## rhombohedral RbTi2(PO4)3 (space group R-3c, #167)
revTPSS results
single-crystal elastic constant C33: 223 GPa
single-crystal elastic constant C44: 80.4 GPa
single-crystal elastic constant C66: 50.7 GPa

## orthorhombic Ba2GdInSe5 (space group Cmc21, #36)
r2SCAN+D3 results
remark: in its own antiferromagnetic order
magnetic moment per atom: 0.0 μ_B/atom

## monoclinic LuCd4O(BO3)3 (space group Cm, #8)
HSE06 results
cell volume per atom: 12 Å³ per atom
measured: volume = 11.77 Å³/atom (293 K, diffraction)

## jamesonite Pb4FeSb6S14
HSE06 results
length of lattice vector a: 4.068 Å
cell parameter along the b axis: 19.491 Å
cell parameter along the c axis: 15.853 Å
unit cell parameter beta: 92.24 °

## tetragonal La2O2Te (space group I4/mmm, #139)
MS2 results
formation energy from the elements: -3.1 eV per atom

## tetragonal NdTe2 (space group P4/nmm, #129)
RPBE results
length of lattice vector a: 4.564 Å
cell parameter along the c axis: 9.246 Å
measured: a = 4.377, c = 9.06 Å (Cu2Sb type)

## CuSO4·5H2O (space group P-1)
optB88-vdW results
site-resolved spin magnetic moment of Cu: 0.69 μB

## Pr2Te4O11 (space group C2/c)
rev-vdW-DF2 results
formation energy from the elements: -1.9 eV per atom

## Fe2As (space group P4/nmm)
LAK results
site-resolved spin magnetic moment of Fe: 3.12 μB
measured: ordered moment = 1.28 μB (Cu2Sb type, for Fe, site M(I))

## triclinic KSbSe2 (space group P-1, #2), on the r2SCAN+rVV10 structure
PBE0 results
computed lowest direct bandgap: 2.77 eV

## wurtzite CdSe
r2SCANh results
highest Γ-point phonon frequency including LO-TO splitting: 206 cm^-1
measured: zone-centre LO phonon = 213.9 cm⁻¹ (wurtzite, E1, Raman)

## rocksalt NaI
r2SCANh results
highest Γ-point phonon frequency including LO-TO splitting: 173 cm^-1
wavenumber of the LO mode at the zone centre: 173 cm^-1
measured: zone-centre LO phonon = 178 cm⁻¹ (rock salt)

## hexagonal La2O3 (space group P-3m1, #164)
rev-vdW-DF2 results
formation energy from the elements: -3.6 eV per atom
measured: formation enthalpy = -1793.7 kJ/mol (A-type, 298 K)

## Li2B4O7 (space group I41cd)
PBE0 results
optical permittivity ε_opt: 2.41

## crednerite CuMnO2, on the r2SCAN+U structure
HSE06 results
computed lowest direct bandgap: 2.34 eV

## perovskite SrGeO3
PBE+D3 results
formation energy from the elements: -2.3 eV per atom